Task: estimate the revPBE result for bismuthinite (Bi2S3) (Pnma) (remark: it relaxed far from the starting structure).
Answer: electronic dielectric constant 7.13
As measured, it has an electronic permittivity of 10.9 (orthorhombic).

Q: What does PBE0 give for rock-salt SrO (#225)?
A: The electronic dielectric constant is 3.35.
Experiment gives it an electronic permittivity of 3.45 (rock-salt).

Q: What does r2SCAN+U with independent particles and HSE06's gap give for Gd2CuO4 (#139) (geometry: r2SCAN+U)?
A: The electronic dielectric constant is 4.71.
Experiment gives it an electronic permittivity of 5.9 (single crystal, in the basal plane, 300 K, infrared reflectance).

Q: What does HSE06+D3 give for clinopyroxene CaMgSi2O6?
A: The electronic dielectric constant is 2.79.

Q: What does HSE give for Ca3Ga3TaSi2O14 (P321)?
A: The electronic dielectric constant is 3.13.

Task: estimate the r2SCAN+D3 result for Ba2TiGe2O8 (Cmm2).
Answer: electronic dielectric constant 3.30

Q: What does DFT-LDA give for CdCr2S4 thiospinel?
A: The electronic dielectric constant is 12.9.
Experiment gives it an electronic permittivity of 7 (normal cubic spinel, single crystal, 300 K, far-infrared reflectivity fit).

Q: What does r²SCAN give for calcite CaCO3 (R-3c)?
A: The electronic dielectric constant is 2.63.
When it is measured, the electronic permittivity is 2.63 (in the basal plane, infrared reflectance).

Task: estimate the HSE result for cubic SnTe.
Answer: electronic dielectric constant 43.8
In experiments on SnTe (Fm-3m), the electronic permittivity is 45.

Q: What does BLYP give for rock-salt PbSe?
A: The electronic dielectric constant is 17.9.
In the lab, it shows an electronic permittivity of 25.2 (NaCl type, 77 K).

Task: estimate the RPBE result for tremolite (Ca2Mg5Si8O22(OH)2).
Answer: electronic dielectric constant 2.69

Task: estimate the HSEsol result for Ruddlesden-Popper Sr2TiO4 (#139).
Answer: electronic dielectric constant 4.25
As measured, Sr2TiO4 (I4/mmm) has an electronic permittivity of 4.5 (powder, infrared reflectivity fit).

Q: What does HSE give for danburite (CaSi2B2O8)?
A: The electronic dielectric constant is 2.62.

Q: What does PBE0 give for spinel CdCr2Se4 (Fd-3m)?
A: The electronic dielectric constant is 8.53.
Experimentally, it has an electronic permittivity of 11.3 (spinel, 80 K).

Q: What does DFT-LDA give for gahnite (ZnAl2O4)?
A: The electronic dielectric constant is 3.43.

Q: What does B3LYP give for B4C (Cm)?
A: The electronic dielectric constant is 6.30.

Q: What does PBE0 give for CdIn2S4 (#227)?
A: The electronic dielectric constant is 6.03.
When it is measured, the electronic permittivity is 6.5.

Q: What does HSE06+D3 give for rock-salt NaF?
A: The electronic dielectric constant is 1.78.
Experimentally, it has an electronic permittivity of 1.74 (NaCl structure, square of refractive index).

Q: What does r²SCAN give for fergusonite SmNbO4?
A: The electronic dielectric constant is 4.45.

Task: estimate the revPBE+D3 result for cubic SrF2.
Answer: electronic dielectric constant 2.20
Experiment gives it an electronic permittivity of 2.07 (fluorite, 80 K).

Q: What does GGA-PBEsol give for α-Al2O3?
A: The electronic dielectric constant is 3.28.
In experiments on it, the electronic permittivity is 3.1 (single crystal, 300 K).

Task: estimate the revPBE result for rock-salt NaBr (#225).
Answer: electronic dielectric constant 2.70
Experiment gives NaBr (Fm-3m) an electronic permittivity of 2.62 (square of refractive index, labelled sodium D line).

Q: What does r²SCAN give for monoclinic double perovskite Sr2InNbO6?
A: The electronic dielectric constant is 4.33.

Q: What does revPBE+D3 give for kotoite (Mg3(BO3)2)?
A: The electronic dielectric constant is 2.88.

Task: estimate the HSE result for MnWO4 (P2/c).
Answer: electronic dielectric constant 4.60
Measurements on it find an electronic permittivity of 5.59 (monoclinic wolframite-type, single crystal, along a, 10 K, polarized infrared reflectivity).

Task: estimate the r2SCAN0 result for BaNd2Ti3O10 (#11) (remark: it relaxed far from the starting structure).
Answer: electronic dielectric constant 4.28

Q: What does HSE give for trirutile CoTa2O6 (r2SCAN+rVV10 optimized structure) (remark: on the structure from r²SCAN+rVV10)?
A: The electronic dielectric constant is 4.86.

Q: What does DFT-LDA give for chalcopyrite-type ZnGeP2?
A: The electronic dielectric constant is 12.3.
Experiment gives ZnGeP2 (I-42d) an electronic permittivity of 10.07 (chalcopyrite).

Q: What does r²SCAN give for sphalerite-type CdTe (at the r2SCAN+D4 geometry)?
A: The electronic dielectric constant is 7.50.
Experiment gives it an electronic permittivity of 7.1.

Task: estimate the HSEsol result for α-TeO2 (#92).
Answer: electronic dielectric constant 4.82
Experimentally, it has an electronic permittivity of 5.38 (alpha, tetragonal paratellurite, single crystal, along c, 300 K, FT-IR reflectance).

Q: What does r2SCANh give for delafossite CuAlO2 (#166)?
A: The electronic dielectric constant is 4.83.
In the lab, it shows an electronic permittivity of 5.1 (single crystal, in the basal plane, fit to refractive-index dispersion from interference fringes).

Q: What does B3LYP give for alpha-CsCl (Pm-3m)?
A: The electronic dielectric constant is 2.53.
Experiment gives it an electronic permittivity of 2.6 (CsCl type, infrared reflectivity oscillator fit).